DFT results

We ran HSE06@PBE on SnSi4C5 [P3m1] and found that its calculated direct gap Eg,dir is 3.217 eV. When LiScS2 [R-3m] (-3% (0001) biaxial strain, out-of-plane dimension fixed) is calculated with PET-OMAD-S+D3(BJ) (machine-learned potential), the frequency of the lowest Γ-point optical mode (negative values denote imaginary frequencies) is 232.1 1/cm. When Al7As2Sb5 [R3m] is calculated with DFT-LDA, the average volume per atom is 26.6 A^3/atom. We ran PET-OMat-S (machine-learned potential) on Mn2SeTe [P-6m2] and found that its frequency of the lowest Γ-point optical mode (negative values denote imaginary frequencies) is 108.7 1/cm. When MgCu2 Laves phase (P = 15 GPa) is calculated with LAK, the N(E) within ~0.2 eV of EF is 0.403 states/eV per atom. We ran PET-MAD-S 1.6 (machine-learned potential) on ScTaC2 [P63/mmc] (remark: without LO-TO splitting) and found that its top zone-centre optical mode is 659 1/cm. When In2GaAsSb2 [P3m1] (P = 4.5 GPa) is calculated with DFT-LDA (remark: without LO-TO splitting), the top zone-centre optical mode is 239 1/cm. We ran GGA-PBEsol on Pb4SnS4Te [R3m] (+1.5% uniaxial deformation along [010]) and found that its average volume per atom is 26.8 A^3/atom. When AuScO2 [P63/mmc] (+3% (0001) biaxial strain, out-of-plane dimension fixed) is calculated with GGA-PBEsol, the longest O–X distance (X = first-shell neighbor) is 2.147 Å. When SnSi7 [P-43m] (+1% isotropic strain within the (001) plane) is calculated with AM05, the average volume per atom is 21.9 A^3/atom. We ran r²SCAN on marcasite-type FeSe2 [Pnnm] (remark: doubtful) and found that its me* is 1.48 mₑ. Experiment gives unstrained CoF2 (rutile, P42/mnm) an ordered moment of 2.57 μB (powder, for Co, neutron diffraction). When CoF2 [P42/mnm] (-1.2% biaxial strain in the (001) plane) is calculated with r²SCAN+rVV10, the highest spin moment of any atom is 2.741 Bohr magnetons.